| Crystal | Space group | System | Method | Remark | Result | experiment |
|---|---|---|---|---|---|---|
| h-BN | - | +1.5% biaxial strain in the (0001) plane | GW (G₀W₀@PBEsol) | - | theoretical band gap 4.9 eV | unstrained BN (hexagonal, P63/mmc): band gap = 6.4 eV (approximate) |
| marcasite-type FeSe2 | Pnnm | +2.4% uniaxial strain along [010] | DFT (PBEsol) | doubtful | volume 16 Å³ per atom | unstrained FeSe2 (Pnnm): volume = 16.51 Å³/atom (148 K, diffraction) |